DFT results

crystal & space group & functional & bulk modulus B [GPa] & experimental value \\
\hline
Sc$_2$ZrZn & P4/mmm & r²SCAN & 75 & - \\
Ca$_3$Ir$_4$Ge$_{13}$ & Pm$\bar{3}$n & r²SCAN & 108 & - \\
Y2Al2Ge2C & I4/mmm & r²SCAN & 96 & - \\
Lu15ScO24 & C2 & r²SCAN & 164 & - \\
Cs$_8$Ni$_3$O$_8$ & C2/m & r2SCAN+U+rVV10 & 23 & - \\
magnesium orthosilicate (Mg$_2$SiO$_4$) & Cmc2$_1$ & r²SCAN & 190 & Mg2SiO4 (olivine, Pnma): bulk modulus 128 GPa (ambient-pressure elasticity measurements) \\
Mn$_2$Ni$_9$Ge & P4/mmm & r²SCAN & 193 & - \\
WRh$_2$Pt$_6$ & P4$_2$/mnm & r²SCAN & 282 & - \\
NiAlTe & R3m & r2SCAN+rVV10 & 49 & - \\
K$_2$NaBP$_2$ & C2/m & r2SCAN+rVV10 & 23 & - \\
ScCrTeO6 & P-31c & r2SCAN+U & 179 & - \\
Sr$_2$Co(SeO$_3$)$_3$ & P$\bar{1}$ & r2SCAN+U & 47 & - \\